{"formula": "α-CdP2", "xc": "an independent-particle absorption spectrum (r2SCAN, shifted to HSE06's gap)", "calculated height of the onset of absorption above the band gap [eV]": 0.36}
{"formula": "In3Te2(01-15) surface", "sg": "No. 166", "xc": "r2SCAN+rVV10", "surface energy [J/m2]": 0.36}
{"formula": "Ga4O8Ti", "sg": "No. 12", "xc": "r²SCAN", "volume [Å³/atom]": 11.2}
{"formula": "GaH4Na", "sg": "No. 63", "xc": "r²SCAN", "shear modulus [GPa]": 9, "Young's modulus [GPa]": 22}
{"formula": "NaO2Tl", "sg": "No. 166", "case": "spin polarisation off", "xc": "r2SCAN+U", "formation energy [eV/atom]": -1.29}
{"formula": "rock-salt HfC", "sg": "Fm-3m", "xc": "r2SCAN+rVV10", "density [g/cm³]": 12.74, "energy above competing phases [meV/atom]": -85, "cohesive energy [eV/atom]": 8.32, "states at Fermi level [per eV per atom]": 0.12, "lab value": "density = 12.6 g/cm³ (theoretical density), cohesive energy = 1510 kJ/mol (B1)"}
{"formula": "N4YZr4", "sg": "No. 87", "xc": "isotropic Eliashberg theory in r2SCAN", "superconducting temperature by isotropic Eliashberg theory [K]": 4.0}
{"formula": "Ag2SeSnTe2(100) surface", "sg": "No. 36", "xc": "r²SCAN", "ionization potential [eV]": 5.08}
{"formula": "O4PbZr", "sg": "No. 13", "xc": "HSE", "calculated least direct gap [eV]": 3.45}
{"formula": "Ag2Al2Te3S", "sg": "C2", "xc": "r2SCAN+rVV10", "lattice thermal conductivity along a at 300 K by the Boltzmann equation in r2SCAN [W/(m K)]": 0.98, "lattice thermal conductivity along b at 300 K by the Boltzmann equation in r2SCAN [W/(m K)]": 1.01, "lattice thermal conductivity along c at 300 K by the Boltzmann equation in r2SCAN [W/(m K)]": 0.98, "free path beyond which half of the heat is carried at 300 K by the Boltzmann equation in r2SCAN [nm]": 20.9, "mean lattice thermal conductivity with one isotope of each element at 300 K by the Boltzmann equation in r2SCAN [W/(m K)]": 0.95, "share of the heat-carrying phonons' scattering that is by four-phonon collisions at 300 K by the Boltzmann equation in r2SCAN [%]": 25.2}
{"formula": "B6CdO18SnSr6", "sg": "No. 148", "xc": "r2SCANh", "calculated least direct gap [eV]": 5.54, "density [g/cm³]": 4.65, "energy above competing phases [meV/atom]": -4}
{"formula": "AuSi", "sg": "No. 63", "xc": "r2SCAN+rVV10", "volume [Å³/atom]": 20.7}
{"formula": "Zn2PbGeAs4", "sg": "I-4", "xc": "r²SCAN", "bulk modulus [GPa]": 62}
{"formula": "Ca5In2As6", "sg": "Pbam", "xc": "r2SCAN+rVV10", "magnetic moment [μB/atom]": 0.00}
{"formula": "Au3NiSc4(110) surface", "sg": "No. 123", "case": "spin polarisation off", "xc": "r²SCAN", "work function [eV]": 3.59}
{"formula": "P3RbZn4", "sg": "No. 166", "xc": "HSE", "magnetic moment [μB/atom]": 0.00}
{"formula": "B5Be2O11Y", "sg": "No. 33", "xc": "HSE", "calculated least direct gap [eV]": 7.26, "calculated band gap with spin-orbit coupling [eV]": 7.25}
{"formula": "CdK2Sb2Sr", "sg": "No. 26", "xc": "r²SCAN", "bulk modulus [GPa]": 25}
{"formula": "CaPtSr", "sg": "No. 14", "xc": "r²SCAN", "magnetic moment [μB/atom]": 0.00}
{"formula": "α-ScO(OH)", "sg": "Pnma", "case": "temperature: 300, bands: hse06, doping: 19", "xc": "Boltzmann transport at a constant relaxation time (r2SCAN's bands fitted to HSE06's, with spin-orbit coupling)", "Seebeck coefficient with 10¹⁹ holes per cm³ at 300 K from the bands alone [μV/K]": 410, "conductivity mass with 10¹⁹ holes per cm³ at 300 K [mₑ]": 2.25, "complexity factor with 10¹⁹ holes per cm³ at 300 K": 1.1, "peak power factor with holes at 300 K for 10 fs [μW/(cm K²)]": 6.5, "peak power factor with holes at 300 K for 10 fs along the best axis [μW/(cm K²)]": 8.5, "ratio of the best axis's peak power factor with holes at 300 K to the worst axis's at that doping": 2.1}
{"formula": "Ca2VN3", "sg": "C2/c", "xc": "r2SCAN+rVV10", "magnetic moment [μB/atom]": 0.00}
{"formula": "CrCuO6Te", "sg": "No. 102", "xc": "Boltzmann equation in the hybrid HSE06", "remark": "without scattering by spins", "ratio of the best direction's lattice thermal conductivity to the worst's at 300 K by the Boltzmann equation in HSE06": 1.26, "lattice thermal conductivity in its worst direction at 300 K by the Boltzmann equation in HSE06 [W/(m K)]": 26.82, "mean lattice thermal conductivity in HSE06 at 300 K [W/(m K)]": 29.16}
{"formula": "Cu8Mn(211) surface", "sg": "No. 139", "xc": "r²SCAN", "work function [eV]": 4.47}
{"formula": "ZrW2O8", "sg": "C2/c", "xc": "HSE", "calculated least direct gap [eV]": 4.85, "lab value": "ZrW2O8 (P213): band gap = 4.0 eV"}
{"formula": "CrMn2O6Sb", "sg": "No. 146", "xc": "r2SCAN+U", "density [g/cm³]": 5.55, "energy above competing phases [meV/atom]": -2}
{"formula": "AgInMgTe3", "sg": "No. 8", "xc": "r2SCAN+rVV10", "lattice thermal conductivity along a at 300 K by the Boltzmann equation in r2SCAN [W/(m K)]": 1.65, "lattice thermal conductivity along b at 300 K by the Boltzmann equation in r2SCAN [W/(m K)]": 2.00, "lattice thermal conductivity along c at 300 K by the Boltzmann equation in r2SCAN [W/(m K)]": 1.62, "free path beyond which half of the heat is carried at 300 K by the Boltzmann equation in r2SCAN [nm]": 54.5, "mean lattice thermal conductivity with one isotope of each element at 300 K by the Boltzmann equation in r2SCAN [W/(m K)]": 1.76, "share of the heat-carrying phonons' scattering that is by four-phonon collisions at 300 K by the Boltzmann equation in r2SCAN [%]": 32.4}
{"formula": "Ga16Pd3Y4(001) surface", "sg": "No. 123", "xc": "r²SCAN", "surface energy [J/m2]": 1.00}
{"formula": "Br2Pb2Te", "sg": "No. 62", "xc": "HSEsol", "calculated band gap [eV]": 1.99}
{"formula": "ordered AgIn0.5Ga0.5O2", "sg": "No. 12", "case": "temperature: 300", "xc": "HSE", "lattice thermal conductivity in its best direction at 300 K by the Boltzmann equation in HSE06 [W/(m K)]": 21.57, "mean lattice thermal conductivity with one isotope of each element at 300 K by the Boltzmann equation in HSE06 [W/(m K)]": 13.99, "share of the heat-carrying phonons' scattering that is by four-phonon collisions at 300 K by the Boltzmann equation in HSE06 [%]": 15.0, "free path beyond which half of the heat is carried at 300 K by the Boltzmann equation in HSE06 [nm]": 105.4, "lattice thermal conductivity along a at 300 K by the Boltzmann equation in HSE06 [W/(m K)]": 20.87, "lattice thermal conductivity along b at 300 K by the Boltzmann equation in HSE06 [W/(m K)]": 9.68}
{"formula": "chalcopyrite-type GeP2Zn", "xc": "HSEsol", "static dielectric constant": 11.3, "lab value": "static permittivity = 11.48 (chalcopyrite)"}
{"formula": "alpha-Sc", "xc": "rev-vdW-DF2", "magnetic moment [μB/atom]": 0.00}
{"formula": "B2BaBi2O7", "sg": "No. 176", "xc": "r2SCAN+rVV10", "formation energy [eV/atom]": -2.26}